Simulation summary

compound  symmetry  case  method  result  experimental value
Ta2O5  Cmmm  +2.25% biaxial strain in the (001) plane, other dimensions held  r2SCAN0  calculated smallest direct gap 5.206 eV  unstrained Ta2O5 (Amm2): band gap 4.0 eV (powder, diffuse reflectance)
CaCO3  Pnma, #62  -  PBEsol+D3  mean electron effective mass 1.32 m_e  -